Computed values

According to HSE06, K2MoO2S2 (potassium dithiomolybdate) (space group C2/c) has a calculated least direct gap of 3.07 eV.
At the HSE06 level, Ac2SnSe3 (space group P-4m2) shows a calculated least direct gap of 0.57 eV, a density of 7.61 g/cm³ and an energy above competing phases of 143 meV/atom.
When Sb2S3 (Pnma) is measured, the smallest direct gap is 1.72 eV (single crystal, optical absorption). According to r2SCAN+rVV10, Sb2S3 (antimony trisulfide) (space group R-3m) has a calculated least direct gap of 0.54 eV.
At the r2SCAN level, Ba4Al3B3O13 (space group P-43n) shows a calculated least direct gap of 4.21 eV.
According to r2SCAN+U, double perovskite Sr2CoUO6 has a calculated least direct gap of 1.55 eV.
At the HSE06 level, Lu2Mg5S8 (space group Immm) shows a calculated least direct gap of 3.20 eV.
At the HSE06 level, CsIF4 (space group I4/mcm) shows a calculated least direct gap of 4.81 eV, a density of 3.73 g/cm³ and an energy above competing phases of -63 meV/atom.
According to HSE06, Lu2Ge2O7 (lutetium pyrogermanate) (space group P41212) has a calculated least direct gap of 5.65 eV, a density of 7.24 g/cm³ and an energy above competing phases of -19 meV/atom.
At the HSE06 level, CeCuNTe (space group P4/nmm) shows a calculated least direct gap of 0.83 eV.
At the r2SCANh level, HgSi2O5 (space group P1) shows a calculated least direct gap of 5.19 eV, a density of 4.11 g/cm³ and an energy above competing phases of 53 meV/atom.
According to r2SCAN, MgFe2As2 (space group P21/m) has a calculated least direct gap of 0.17 eV.
According to HSE06, Cs2CuAlCl6 (space group I-42m) has a calculated least direct gap of 4.62 eV.
At the HSE06 level, Tl3SbS3 (space group R3m) shows a calculated least direct gap of 1.93 eV.
According to HSE06, In2ZrBr6 (space group Fm-3m) has a calculated least direct gap of 3.57 eV.
According to HSE06, Tl2CdCl4 (space group P4/mmm) has a calculated least direct gap of 3.40 eV.
According to r2SCAN, VO (space group Pmmn) has a calculated least direct gap of 1.91 eV.
According to r2SCAN, CaSiF6 (calcium hexafluorosilicate) (space group Fm-3m) has a calculated least direct gap of 8.33 eV.
According to HSE06, CaThN2 (space group I41/amd) has a calculated least direct gap of 1.90 eV, a density of 7.49 g/cm³ and an energy above competing phases of -173 meV/atom.
According to r2SCAN+U, K2Tl3Mo2I11 (space group C2/m) has a calculated least direct gap of 1.49 eV.
At the HSEsol level, CdBe3S4 (space group P-43m) shows a calculated least direct gap of 4.02 eV, a density of 3.37 g/cm³ and an energy above competing phases of 108 meV/atom.
At the r2SCANh level, Cd4Ga3Al5S16 (space group I-4) shows a calculated least direct gap of 3.85 eV, a density of 3.41 g/cm³ and an energy above competing phases of 2 meV/atom.
According to HSE06, MgMnS2 (space group C2/c) has a calculated least direct gap of 3.06 eV.
At the HSE06 level, NaLiAuBi (space group Pmmn) shows a calculated least direct gap of 0.41 eV.
At the PBE0 level, RbKF4 (space group P4/nbm) shows a calculated least direct gap of 5.30 eV, a density of 3.02 g/cm³ and an energy above competing phases of 54 meV/atom.
According to HSE06, LiAgPdI6 (space group R-3) has a calculated least direct gap of 0.95 eV.
Experimentally, Bi2Te1.5S1.5 (alloy, R-3m) has a band gap of 0.2 eV (ARPES at 10-80 K). At the HSE06 level, Bi4Te3S3 (space group R3m) shows a calculated least direct gap of 0.76 eV.
According to r2SCAN+U, TlMoF8 (space group I-4m2) has a calculated least direct gap of 1.52 eV.
According to r2SCAN, Li2OsVO6 (space group R3) has a calculated least direct gap of 0.59 eV.
At the HSEsol level, LiAgGa2S4 (space group I-4) shows a calculated least direct gap of 3.20 eV, a density of 3.92 g/cm³ and an energy above competing phases of -3 meV/atom.
According to r2SCANh, wadeite-type K2TiSi3O9 has a calculated least direct gap of 4.85 eV, a density of 2.99 g/cm³ and an energy above competing phases of -19 meV/atom.
According to HSE06, KNaBiAs (space group P21/c) has a calculated least direct gap of 0.16 eV.
In experiments on CuGaS2 (I-42d), the band gap is 2.5 eV (chalcopyrite, 298 K) and the density is 4.35 g/cm³ (gallite, calculated from X-ray cell). According to r2SCANh, chalcopyrite CuGaS2 (space group I-42d) has a calculated least direct gap of 2.03 eV, a density of 4.41 g/cm³ and an energy above competing phases of -97 meV/atom.